First-principles data

DFT-PBEsol predicts that BaMgAu (space group P-6m2) has a bulk resistivity × MFP, directional mean of 16.71 10⁻¹⁶ Ω m², a ρλ figure of merit for basal-plane transport of 15.14 10⁻¹⁶ Ω m², a ρλ product along [001] of 21.09 10⁻¹⁶ Ω m² and a Voigt-Reuss-Hill Poisson ratio ν_VRH of 0.413.
As measured, unstrained TiSrO3 (Pm-3m) has a smallest direct gap of 3.85 eV (spectroscopic ellipsometry at room temperature). HISS predicts that monoclinic TiSrO3 (space group P2_1/m, monoclinic) (-3% uniaxial strain along [001]) has a computed direct band gap of 6.712 eV.
Experiment gives unstrained ZnSe (wurtzite, P63mc) a band gap of 2.8 eV (300 K, direct). DFT-HSE06 predicts that wurtzite ZnSe (space group P63mc) (+3.6% shear strain between [11-20] and [1-100]) has a computed direct band gap of 2.381 eV.
SevenNet-l3i5 (machine-learned potential) gives trigonal CrWTiC3 (space group P3m1, trigonal) an elastic constant C11 of 424.4 GPa, an elastic constant C12 of 266.5 GPa, an elastic constant C13 of 274.9 GPa, an elastic constant C33 of 486.2 GPa and an elastic constant C44 of -647.8 GPa.
Measurements on unstrained WP2 (Cmc21) find a band gap of 0 eV (a metal, no gap). DFT-r2SCAN predicts that β-WP2 (+2% biaxial strain in the (100) plane) has a computed E_gap of 0.00 eV.
sX-LDA predicts that CdNiC2O6 (space group R-3) (-2% biaxial strain in the (0001) plane) has a magnetization M of 0.20 μB/atom.
PET-MAD-S 1.6 (machine-learned potential) gives tetragonal ordered Hf0.5Ti0.5Au (space group P4mm, tetragonal) a Voigt–Reuss–Hill shear modulus of 59.15 GPa, a Young's modulus (Voigt–Reuss–Hill average) of 154.7 GPa, an elastic constant C11 of 172.0 GPa, an elastic constant C12 of 121.1 GPa, an elastic constant C13 of 108.9 GPa and an elastic constant C33 of 185.7 GPa.
DFT-r2SCAN predicts that BeZn4SeTe4 (space group Imm2) (+1.5% biaxial strain in the (001) plane, other dimensions held) has a ⟨dNN⟩ of 2.535 angstrom, a shortest center-to-vertex distance in the Te coordination polyhedron of 2.472 angstrom and a maximum distance from Te to its first-shell neighbors of 2.676 angstrom.
Measurements on PbSe (Fm-3m) find a volume of 28.67 Å³/atom (298 K, diffraction). PET-MAD-S 1.6 (machine-learned potential) gives rhombohedral PbSe (space group R3m, rhombohedral) a V/N of 34.3 Å³/atom.
MACE-MPA-0 (machine-learned potential) gives CsLiCd3O4 (space group Cm) a Voigt–Reuss–Hill shear modulus of 23.65 GPa, a Young's modulus (Voigt–Reuss–Hill average) of 62.52 GPa, a Voigt-Reuss-Hill Poisson ratio ν_VRH of 0.322, a polycrystalline longitudinal sound velocity of 3.910 km/s, a transverse wave speed cT in a polycrystalline solid of 2.004 km/s and an elastic Debye temperature θD of 260.1 K.
DFT-r2SCAN predicts that cubic GaRe3 (space group Fm-3m, cubic) has a heat of formation of 0.20 eV atom⁻¹.
DFT-r2SCAN gives orthorhombic Pt3Ag2La (space group Cmmm, orthorhombic) a N(E) within ~0.2 eV of EF of 0.368 states/eV per atom, a Drude ħω_p (rms average over x, y and z) of 4.461 eV and a bulk resistivity × MFP, directional mean of 17.41 10⁻¹⁶ Ω m².
DFT (LDA) gives trigonal Ga2Mo3TiC2 (space group P3m1, trigonal) a N(E) within ~0.2 eV of EF of 0.443 states/eV per atom.
r2SCAN+SOC predicts that Cs3RbAu2P2 (space group Pm) (+1.5% biaxial strain in the (001) plane) has a total energy per atom referenced to zero strain of 0.726 meV atom⁻¹ and a mean in-plane stress σ∥ (positive = tensile) of 0.220 GPa.
PET-OMAD-S (machine-learned potential) predicts that hexagonal GaTa3C2 (space group P6_3/mmc, hexagonal) has a V/N of 13.0 Å³/atom.
r2SCAN+SOC predicts that tetragonal InTi2NbB (space group P4/mmm, tetragonal) has a heat of formation of -0.37 eV atom⁻¹.